| crystal | symmetry | case | experiment | theory | remark | result |
|---|---|---|---|---|---|---|
| Zn₄Be₃S₆Se | R3m, rhombohedral | - | - | PET-OMat-S (machine-learned potential) | - | Hill-averaged shear modulus G_H 40.34 GPa; E_Hill 102.5 GPa; elastic tensor component C11 131.9 GPa; elastic tensor component C12 46.00 GPa; elastic tensor component C13 39.89 GPa; elastic tensor component C33 157.2 GPa |
| Zn₃HgSSe₃ | Pm, monoclinic | - | - | Stillinger-Weber (force field) | without LO-TO splitting | highest-frequency Γ mode without LO–TO splitting 425 1/cm |
| Y₂IrCo₃ | R3̄m, rhombohedral | - | - | r2SCAN+rVV10 | - | V/N 16.0 Å3/atom |
| VNi₄S₄ | I4̄2m, tetragonal | in the HfNi₄S₄ lattice | - | r2SCAN+rVV10 | - | calculated electronic band gap 0.00 eV |
| CaCu4Sb2 | P42/mnm | - | - | TPSS | doubtful: it includes the strain energy of another functional's geometry | formation enthalpy -0.22 eV atom⁻¹ |
| Cu₃AsSeS₃ | Cm, monoclinic | - | - | MACE-MPA-0 (machine-learned potential) | - | V/N 19.4 Å3/atom |
| Fe₃Al₂Ge | P3̄m1, trigonal | - | - | LDA | - | magnetization M 0.13 μ_B/atom |
| ZrTiMoCo | P4mm, tetragonal | - | - | PBEsol+SOC | - | magnetization M 0.09 μ_B/atom |
| Rb2SI4 | I4/mmm | on the lattice of Rb2SBr4 | - | r2SCAN | - | hole eff. mass (directional harmonic avg.) 0.561 m_0 |
| LiReO4 | I41cd | - | - | PBE0 | - | elastic tensor component C33 41.69 GPa; elastic tensor component C44 16.04 GPa; VRH Poisson's ratio 0.299; isotropic aggregate V_P 3.001 km/s; transverse elastic wave velocity in the polycrystal 1.607 km/s; Debye temperature from elastic wave velocities 215.9 K |
| TaCo₄Al₃ | I4/mmm, tetragonal | - | - | r2SCAN+SOC | - | density of electronic states g(E) within roughly 0.2 eV on either side of the Fermi level 0.271 states/eV per atom; maximum site-projected spin moment 0.739 μB; maximum magnitude of the site-projected orbital moment 0.018 μB |
| Au₃CuSn₃ | R3̄, rhombohedral | - | - | PBEsol | - | density of electronic states g(E) within roughly 0.4 eV on either side of the Fermi level 0.339 states/eV per atom |
| In₆AlP₂Sb₅ | R3m, rhombohedral | - | - | PBEsol | - | V/N 31.0 Å3/atom |
| AlNbO₄ (aluminum orthoniobate) | P2₁2₁2, orthorhombic | +1% (100) biaxial strain | - | SevenNet-l3i5 (machine-learned potential) | - | V/N 10.7 Å3/atom |
| Zr6InSi | P-6m2 | - | - | HSEsol | - | density of electronic states g(E) within roughly 0.2 eV on either side of the Fermi level 0.449 states/eV per atom |
| ZrTiPd₂ | P4/mmm, tetragonal | -0.5% (001) biaxial strain | - | HSE06 | - | calculated electronic band gap 0.00 eV |
| CrIrPd₆ | P4/mmm, tetragonal | - | - | PBEsol | doubtful | lattice constant a 5.430 Å; lattice constant c 3.881 Å; theoretical density 12.81 g cm⁻³; mean nearest-neighbour distance 2.712 Å |
| Ga3Al3P4As2 | P3m1 | - | - | PBEsol | - | transverse elastic wave velocity in the polycrystal 3.542 km/s; Debye temperature from elastic wave velocities 424.1 K |
| Ti7Ru | I4/mmm | - | - | HISS | - | density of electronic states g(E) within roughly 0.2 eV on either side of the Fermi level 1.060 states/eV per atom |
| MoCo₃ | R3̄m, rhombohedral | in the TaCo₃ lattice | - | r2SCAN | - | mean nearest-neighbour distance 2.504 Å; mean distance between the molybdenum site and the 12 closest atoms 2.555 Å |
| Sc₃In | Pm3̄m, cubic | - | Sc3In (P63/mmc): Debye temperature = 343 K (from elastic constants, sound velocity) | PBEsol | - | elastic tensor component C44 44.01 GPa; VRH Poisson's ratio 0.271; isotropic aggregate V_P 4.946 km/s; transverse elastic wave velocity in the polycrystal 2.771 km/s; Debye temperature from elastic wave velocities 326.6 K |
| YPd₄Cu₂Si | R3̄m, rhombohedral | - | - | PET-OMAD-S (machine-learned potential) | without LO-TO splitting | highest-frequency Γ mode without LO–TO splitting 404 1/cm |
| C7H12Cl6N6O6 | C2 | - | volume = 12.30 Å³/atom (295 K, diffraction) | HSE06+D3(BJ) | - | V/N 12.0 Å3/atom |
| Hf₃Co₃GeSi₂ | P6̄, hexagonal | - | - | PBEsol | - | V/N 14.2 Å3/atom |
| AlMo | C2/m, monoclinic | - | - | r2SCAN | - | shortest interatomic distance involving Mo 2.623 Å |
| Sn₂InN | R3m, rhombohedral | - | - | PET-OMAD-S (machine-learned potential) | without LO-TO splitting | highest-frequency Γ mode without LO–TO splitting 271 1/cm |
| Mg₂Mn₂RuAu | P6₂22, hexagonal | - | - | PBE | - | formation enthalpy 0.08 eV atom⁻¹ |
| SrPdAs2O6 | R3m | - | - | PBEsol | - | hole eff. mass (directional harmonic avg.) 5.903 m_0; Hill-averaged shear modulus G_H 23.31 GPa; E_Hill 62.63 GPa; VRH Poisson's ratio 0.343; isotropic aggregate V_P 4.694 km/s |
| HfPdSb | P-62m | - | - | LDA | doubtful: it includes the strain energy of another functional's geometry | formation enthalpy -0.60 eV atom⁻¹ |
| Zr4Si2CN | P-3m1 | on the lattice of Ti4Si2CN | - | HSE06 | - | elastic tensor component C33 639.8 GPa; elastic tensor component C44 278.6 GPa; VRH Poisson's ratio 0.313; isotropic aggregate V_P 9.158 km/s; transverse elastic wave velocity in the polycrystal 4.780 km/s; Debye temperature from elastic wave velocities 688.6 K |
| Zr₂Nb₂FeCo | P42₁2, tetragonal | - | - | MS1 | - | density of electronic states g(E) within roughly 0.4 eV on either side of the Fermi level 1.114 states/eV per atom |
| TaRu₄Al₃ | Cmmm, orthorhombic | - | - | PBEsol | - | V/N 13.8 Å3/atom |